La2SnCl2 [R-3m] was studied in HSE06, where its theoretical band gap equals 0.37 eV.
YSbTe [Pnma] was studied in r2SCAN, where its theoretical band gap equals 0.35 eV.
CdGaAlS4 [I-4] was studied in HSEsol, where its theoretical band gap equals 3.14 eV.
Li2Y2CdTe5 [R3m] was studied in HSE06, where its theoretical band gap equals 1.14 eV.
HfTa4Si [P3m1] was studied in r2SCAN, where its theoretical band gap equals 0.00 eV.
Rb2Zn(CO3)2 [R-3m] was studied in HSE06, where its theoretical band gap equals 5.12 eV.
Within r²SCAN0, SrZnF4 [I41/a] is found to have a theoretical band gap of 8.85 eV.
KLiSe [P4/nmm] was studied in HSE06, where its theoretical band gap equals 3.54 eV.
SrBiO2Br [Cmcm] was studied in vdW-DF3-opt2, where its theoretical band gap equals 3.11 eV.
NaH4BO4 [I41/a] was studied in r²SCAN+rVV10, where its theoretical band gap equals 6.25 eV.
Within HSE06, CaSiF6 [Cmc21] is found to have a theoretical band gap of 10.20 eV.
Co6BeP4 [P-6m2] was studied in r2SCAN, where its theoretical band gap equals 0.00 eV.
Within HSE06+D3, rhombohedral Bi2Se3 [R-3m] is found to have a theoretical band gap of 1.03 eV. Experimentally, it has a band gap of 0.27 eV (tetradymite, 298 K).
Within HSE06, Rb2LiAlH6 [P-3m1] is found to have a theoretical band gap of 3.55 eV.
Within r2SCAN, NaGdCuI5 [P-1] is found to have a theoretical band gap of 1.63 eV.
KNdRu4P4 [C2/m] was studied in r2SCAN (remark: 4f levels left out), where its theoretical band gap equals 0.00 eV.
Within HSE06+D3, MgBrCl [P21/c] is found to have a theoretical band gap of 6.27 eV.
Within r2SCAN, RhIrPt7B [R3m] is found to have a theoretical band gap of 0.00 eV.
CaMgP2Se6 [R3] was studied in HSE06, where its theoretical band gap equals 3.08 eV.
Within HSE06, Bi2Hg3Te6 [P31m] is found to have a theoretical band gap of 1.23 eV.
kermesite (Sb2OS2) [P-1] was studied in r²SCAN+rVV10, where its theoretical band gap equals 1.50 eV.
Be2MnO3 [Aea2] was studied in r²SCAN+U, where its theoretical band gap equals 3.34 eV.
MgCrF6 [R-3] was studied in HSE06, where its theoretical band gap equals 3.12 eV.
Ba2GeH4 [Fmm2] was studied in HSE06, where its theoretical band gap equals 1.20 eV.
Cs2TcBr5 [P4/mmm] was studied in HSE06, where its theoretical band gap equals 1.91 eV.
Within r2SCAN, LiWO2 [F-43m] is found to have a theoretical band gap of 2.38 eV.
Within HSE06, AcSbTe [Pnma] is found to have a theoretical band gap of 0.76 eV.
spinel MgSc2Se4 [Fd-3m] was studied in GW (G₀W₀@r²SCAN), where its theoretical band gap equals 2.71 eV. When MgSc2Se4 (Fd-3m) is measured, the band gap is 2.3 eV (powder, optical absorption).
Within HSE06, LiCd(OH)3 [R3c] is found to have a theoretical band gap of 4.02 eV.
Within r2SCAN, Mn2Ni2Ga [I4mm] is found to have a theoretical band gap of 0.00 eV.
Within HSE06, CaInAlTe4 [I-4] is found to have a theoretical band gap of 2.64 eV.
plumboselite (Pb3O2(SeO3)) [Cmc21] was studied in HSE06, where its theoretical band gap equals 3.58 eV.